First-principles data

Crystal & Symmetry & Case & Method & Remark & Result & lab value \\
\hline
CsMg2Hg2As3 & Pmmm & - & TASK & - & harmonic average of the effective mass of holes over crystal directions 0.449 m_0 & - \\
Cu2HgSnSSe3 & Cm & -0.5% uniaxial strain along [001] & DFT (r2SCAN) & - & elastic strain energy 0.130 meV/atom; uniaxial tensile stress (negative in compression) -0.309 GPa & - \\
Co3AgCu3 & I4mm, tetragonal & - & PET-OMat-S (machine-learned potential) & - & volume 12 Å^3/atom & - \\
MnAg5 & Cmmm, orthorhombic & - & DFT-LDA & - & net magnetization 0.7 Bohr magnetons per atom & - \\
platinum ditelluride (PtTe2) & P6_3mc, hexagonal & - & r²SCAN+rVV10 & doubtful: two programs disagree under rev-vdW-DF2 & heat of formation -0.4 eV atom⁻¹ & PtTe2 (P-3m1): formation enthalpy = -0.202 eV/atom (298 K) \\
Y6MoO12 & R-3, rhombohedral & - & r²SCAN+D3(BJ) & - & heat of formation -3.6 eV atom⁻¹ & - \\
hunchunite (Au2Pb) & - & biaxially strained by -0.5% in the (001) plane & EAM (force field) & - & volume 21 Å^3/atom & unstrained Au2Pb (Fd-3m): volume = 20.75 Å³/atom (diffraction) \\
Ag3CuBr8 & R-3m, rhombohedral & - & DFT (PBEsol) & - & heat of formation -0.3 eV atom⁻¹ & - \\
AgCo4 & I4/m, tetragonal & biaxially strained by -1.5% in the (001) plane & PET-OMat-S (machine-learned potential) & - & elastic strain energy 2.897 meV/atom; mean in-plane stress (negative in compression) -2.568 GPa & - \\
In4N3P & Cm, monoclinic & biaxially strained by +0.8% in the (001) plane & DFT (r2SCAN) & - & calculated band gap 0.0 eV & - \\
Hf2ZrSnO8 & I-42m, tetragonal & - & SevenNet-0 (machine-learned potential) & - & heat of formation -3.0 eV atom⁻¹ & - \\
Zr2TiCo2Si3 & Cmc2_1, orthorhombic & biaxially strained by +2% in the (001) plane & hybrid DFT (HSE06) & - & density of states within about 0.4 eV of the Fermi energy 0.515 states/eV per atom; elastic strain energy 13.47 meV/atom; mean in-plane stress (negative in compression) 7.060 GPa & - \\
AgScSe2 & P3m1, trigonal & - & DFT (r2SCAN) & - & harmonic average of the effective mass of holes over crystal directions 0.359 m_0; GH 17.38 GPa; polycrystalline Young's modulus (Hill) 47.78 GPa; elastic tensor component C11 94.42 GPa; elastic tensor component C12 41.38 GPa & - \\
K3TeO3F3 & R3 & - & r²SCAN0 & - & calculated smallest valence-to-conduction band gap at the same k-point 5.815 eV & - \\
UBi2O6 & P-3m1 & +0.5% biaxial strain in the (0001) plane & PBEsol+SOC & - & volume 14 Å^3/atom & - \\
CaLa2HfO6 & P-6m2 & - & AM05 & - & average electron effective mass 0.79 m_0 & - \\
AuGe4GaSb4 & P2, monoclinic & pressurized to 3 GPa & DFT (r2SCAN) & doubtful: this method may have relaxed the cell to another structure than the given one & density of states within about 0.2 eV of the Fermi energy 0.346 states/eV per atom & - \\
BaCaPH & P6_3mc, hexagonal & - & HLE17 & doubtful & harmonic average of the effective mass of holes over crystal directions 2.413 m_0 & - \\
C10H2F4O2Te & P-1 & - & OFR2 & doubtful & harmonic average of the effective mass of holes over crystal directions 5.947 m_0 & - \\
CdPb4S4Se & R3m, rhombohedral & uniaxial strain ε = +0.75% along [11-20] & SevenNet-0 (machine-learned potential) & - & elastic strain energy 0.177 meV/atom; uniaxial tensile stress (negative in compression) 0.291 GPa & - \\
PtZnC4N4 & P4_2/mcm, tetragonal & pressurized to 3 GPa & MS2 & - & average electron effective mass 1.63 m_0 & - \\
HfGeN2O & Cc, monoclinic & - & ωB97X & - & calculated smallest valence-to-conduction band gap at the same k-point 9.247 eV & - \\
W5Se2 & I4/mmm, tetragonal & - & optPBE-vdW & - & heat of formation 0.1 eV atom⁻¹ & - \\
CsRbK4I6 & C2/m, monoclinic & - & PET-OMat-S (machine-learned potential) & - & heat of formation -1.6 eV atom⁻¹ & - \\